Simulation summary

In the lab, UCu2Si2 (I4/mmm) shows a volume of 15.75 Å³/atom (diffraction). According to DFT-r2SCAN, UCu₂Si₂ (I4/mmm, no. 139) has a mean atomic volume of 15.9 Å³/atom.
At the DFT-r2SCAN level, RhBiSe (P2₁3, no. 198) (+2% equibiaxial strain in (111)) shows a mean atomic volume of 21.8 Å³/atom.
In the lab, unstrained C6Cl4O2 (P21/c) shows a volume of 16.71 Å³/atom (123 K, diffraction). According to HSE06+D3, chloranil (C₆Cl₄O₂) (+4.5% equibiaxial strain in (001)) has a mean atomic volume of 18.6 Å³/atom.
At the DFT-r2SCAN level, lithium aluminum diselenide (Aem2, no. 39) shows a mean atomic volume of 23.2 Å³/atom.
According to vdW-DF-cx, As₂SSe₂ (C2/m, no. 12) has a mean atomic volume of 23.3 Å³/atom.
At the PET-OMAD-S (machine-learned potential) level, Li₄ZrS₄ (I4̄2m, no. 121) shows a mean atomic volume of 21.4 Å³/atom.
According to DFT-PBEsol, Ge₃Si₄C₃ (R3m, no. 160) has a mean atomic volume of 14.7 Å³/atom.
According to HSE06+D3, Bi₂Sb₂STe₅ (P2/m, no. 10) (+1.5% equibiaxial strain in (001)) has a mean atomic volume of 32.3 Å³/atom.
At the LDA+U level, Ca₂CdZnO₂S₂ (P3m1, no. 156) shows a mean atomic volume of 17.1 Å³/atom.
At the DFT (LDA) level, PdAuBi₂ (P3̄m1, no. 164) (at 2 GPa) shows a mean atomic volume of 22.5 Å³/atom.
At the DFT-PBEsol level, Ti₃Co₃Cu₄ (P3m1, no. 156) shows a mean atomic volume of 12.4 Å³/atom.
According to rVV10, Ti₃Se₂Te₄ (P3̄m1, no. 164) has a mean atomic volume of 26.0 Å³/atom.
According to DFT-PBEsol, Al7PAs2Sb4 (R3m) (at 6 GPa) has a mean atomic volume of 24.0 Å³/atom.
At the DFT-PBEsol level, La₄NiPdN₄ (Cmmm, no. 65) shows a mean atomic volume of 17.0 Å³/atom.
According to DFT-r2SCAN, Sr₂AgAuBi₂ (P4̄m2, no. 115) (+1% [100] uniaxial strain) has a mean atomic volume of 30.6 Å³/atom.
According to GAM, Ag₄WO₅ (I4/m, no. 87) (-1% equibiaxial strain in (001)) has a mean atomic volume of 15.3 Å³/atom.
According to PET-OMAD-S (machine-learned potential), Ir₂NiCu₂Al₅ (Cm, no. 8) has a mean atomic volume of 14.1 Å³/atom.
At the vdW-DF2 level, Ti3Si (Pmmn) shows a mean atomic volume of 16.2 Å³/atom.
Experimentally, ZnGeAs2 (I-42d) at ambient pressure has a volume of 22.40 Å³/atom (diffraction). At the DFT (LDA) level, chalcopyrite ZnGeAs2 (I-42d) (at 1 GPa) shows a mean atomic volume of 21.4 Å³/atom.
According to PET-OMat-S (machine-learned potential), Ba₂InBi₅ (I4mm, no. 107) has a mean atomic volume of 34.9 Å³/atom.
At the DFT-PBEsol level, Sr₂Ga₂Bi (Cmmm, no. 65) (+1% equibiaxial strain in (001)) shows a mean atomic volume of 28.7 Å³/atom.
At the DFT-r2SCAN level, ScMnSnN (P-6m2) shows a mean atomic volume of 16.1 Å³/atom.
At the SevenNet-l3i5 (machine-learned potential) level, MnFePtNi₉ (P4mm, no. 99) (-1.2% equibiaxial strain in (001)) shows a mean atomic volume of 11.3 Å³/atom.
According to CHGNet 0.3.0 (machine-learned potential), Ag₃CuRu₂ (Amm2, no. 38) (+1.5% equibiaxial strain in (001)) has a mean atomic volume of 16.0 Å³/atom.